Computed values

epsilon-indium monoselenide, +2.4% uniaxial strain along [0001] by HSE06+D3 -> length of lattice vector a 4.022 Å, cell parameter along the c axis 17.52 Å, crystal density 5.242 g/cm^3, ⟨d$_{NN}$⟩ 2.640 Å, shortest Se nearest-neighbour distance 2.640 Å, maximum distance from Se to its first-shell neighbors 2.640 Å; vs experimental value: unstrained InSe (P-6m2): a = 4.005, c = 16.64 Å (X-ray diffraction); unstrained InSe (phase not stated): density 5560 kg/m³
LiSrBi (space group P63/mmc) by HSE06+BSE -> median photon energy of the optical transitions 2.684 eV
TaTi2CN2 (space group Cm) by GGA-PBEsol -> direction-averaged ρλ 11.03 10⁻¹⁶ Ω m², polycrystalline Poisson's ratio ν (Hill average) 0.271, isotropic aggregate V$_{P}$ 7.518 km s⁻¹, shear sound speed (polycrystalline) 4.214 km s⁻¹, elastic Debye temperature θ$_{D}$ 644.0 K
ordered Ga$_{0.6}$Al$_{0.4}$Sb (space group C2) by HSE -> volume 29.1 Å^3/atom
Mo3Cu (space group Immm) by GGA-PBEsol -> E$_{form}$ 0.26 eV/atom
SnBeSe2 (space group P63mc) by rVV10 -> average DOS within approximately ±0.2 eV of the Fermi level 0.037 states/eV per atom
In$_{3}$Al$_{2}$N$_{2}$As$_{3}$ (space group R3m) by GGA-PBEsol -> average DOS within approximately ±0.2 eV of the Fermi level 0.074 states/eV per atom
AlB$_{3}$Sb$_{4}$ (space group R3m) by HSE -> volume 20.4 Å^3/atom
C$_{6}$N$_{6}$O$_{3}$ (space group P6$_{3}$/m) by rVV10 -> bulk modulus 14 GPa
InGa$_{2}$Si (space group Pmmm) by GGA-PBEsol -> volume 19.3 Å^3/atom
AlPbP (space group R3m) by GGA-PBEsol (remark: without LO-TO splitting) -> highest phonon wavenumber at q = 0 (without LO–TO splitting) 457 cm-1
ordered Ga$_{0.25}$Al$_{0.75}$P$_{0.5}$Sb$_{0.5}$ (space group P$\bar{4}$m2), +2% uniaxial strain along [001] by DSH -> calculated energy gap 1.56 eV
BaTaO3 (space group Cmmm), on the lattice of SrTaO3 by GGA-PBEsol -> average DOS within approximately ±0.4 eV of the Fermi level 0.215 states/eV per atom
KAgSe (space group Cmcm) by HSE -> calculated energy gap 2.52 eV
PdSn$_{2}$ (space group Fm$\bar{3}$m), +3% uniaxial strain along [001], other dimensions held by HSE -> average DOS within approximately ±0.2 eV of the Fermi level 0.341 states/eV per atom, mean magnitude of the group velocity on the Fermi surface 11.30 10⁵ m/s, strain energy per atom 5.926 meV/atom, uniaxial normal stress (compression negative) 3.053 GPa
SrCa3Ag (space group Pm-3m) by PET-OMAD-S (machine-learned potential) -> E$_{form}$ -0.07 eV/atom
Na$_{2}$LiRhH$_{6}$ (space group P$\bar{3}$m1) by optB88-vdW -> E$_{form}$ -0.38 eV/atom
MgMn$_{5}$SSe$_{5}$ (space group Cm) by SevenNet-0 (machine-learned potential) (remark: not the ground state) -> lowest Γ-point phonon frequency excluding acoustic modes (imaginary reported as negative) 68.02 cm-1
Cu2ZnSnS4 (space group I-42m) by GGA-PBEsol (remark: without LO-TO splitting) -> highest phonon wavenumber at q = 0 (without LO–TO splitting) 343 cm-1; vs experimental value: Cu2ZnSnS4 (I-4): highest zone-centre phonon 352 cm⁻¹ (single crystal, polarised Raman scattering)
Hg$_{5}$MgS$_{4}$Te$_{2}$ (space group P3m1) by GGA-PBEsol -> elastic stiffness coefficient c$_{44}$ 12.08 GPa, polycrystalline Poisson's ratio ν (Hill average) 0.373, isotropic aggregate V$_{P}$ 3.136 km s⁻¹, shear sound speed (polycrystalline) 1.413 km s⁻¹, elastic Debye temperature θ$_{D}$ 156.8 K
ordered Sr$_{0.5}$Ca$_{0.5}$IrSi (space group P4mm) by GGA-PBEsol (remark: without LO-TO splitting) -> highest phonon wavenumber at q = 0 (without LO–TO splitting) 372 cm-1
SrZnSi (space group P6$_{3}$/mmc) by PET-OMat-S (machine-learned potential) -> E$_{form}$ -0.43 eV/atom
La4AlGa3 (space group Cm), -1% biaxial strain in the (001) plane by r²SCAN -> maximum distance from Ga to its first-shell neighbors 2.618 Å, relative change in the (001) interplanar spacing 0.840 %
AlIn$_{3}$GeO$_{8}$ (space group Cm) by r²SCAN+rVV10 -> E$_{form}$ -2.02 eV/atom